Computed values

formula & space group & case & method & remark & result & experimental value \\
\hline
Fe5Pt6Pd & Cmmm & ferromagnetic & DFT-PBEsol & - & lattice parameter along the a axis 3.812 Å; cell length b 11.45 Å; cell parameter along the c axis 7.515 Å; volumetric mass density 15.75 g/cm³; average nearest-neighbor distance 2.635 Å & - \\
Fe4CoPd3 & P4/mmm & - & DFT-r2SCAN & - & net magnetization 1.91 μ_B/atom & - \\
ordered Nb0.3Ta0.7 & C2/m & - & DFT-r2SCAN & - & calculated energy band gap 0.00 eV & - \\
Nb2PtAl3 & R-3m & - & WC & doubtful: it includes the strain energy of another functional's geometry & formation enthalpy -0.65 eV per atom & - \\
α-GeSe & Pnma & at 2 GPa & rev-vdW-DF2 & - & K_0 41 GPa & GeSe (Pnma) at ambient pressure: bulk modulus = 37.9 GPa \\
Mg4NiPtS8 & C2/m & uniaxial strain ε = -1.6% along [100] & DFT-PBEsol & - & V/N 19.0 Å3/atom & - \\
YMoN2 & R-3m & - & r2SCAN+rVV10 & - & DOS within ~0.2 eV of E_F 0.402 states/eV per atom; average Fermi velocity 4.133 10⁵ m/s & - \\
C10H12P2O4 & P-1 & at 0.5 gigapascals & r2SCAN+D3(BJ) & - & change in cell volume -4.232 % & - \\
IrAlF6 & R-3 & - & optB88-vdW & - & V/N 11.2 Å3/atom & - \\
CrFe2S4 & P-1 & - & DFT-HSE06 & doubtful: it includes the strain energy of another functional's geometry & formation enthalpy -0.34 eV per atom & - \\
bilayer nickelate La3Ni2O6 & - & at 4 gigapascals & DFT-r2SCAN & - & DOS within ~0.4 eV of E_F 0.188 states/eV per atom & - \\
ordered AgAlSe0.5S1.5 & C2 & - & DFT-r2SCAN & - & conduction-band effective mass 0.22 m_e & - \\
LuHfN2 & R-3m & - & PET-OMat-S (machine-learned potential) & - & K_0 215 GPa & - \\
n-butane (C4H10) & - & - & HSE06+D3 & doubtful: two programs disagree under rVV10 & cell length b 5.115 Å; cell parameter along the c axis 7.786 Å & a = 5.708, b = 5.174, c = 7.87 Å (65 K, neutron powder diffraction, on the paper's own axes) \\
KSrAs & P4/nmm & on the lattice of KSrSb & DFT-PBEsol & - & hole effective mass (harmonic mean over directions) 1.038 m_e; median energy of optical transitions 2.857 eV & - \\
Cu2HgSnS3Se & Cm & - & vdW-DF2 & - & formation enthalpy -0.34 eV per atom & - \\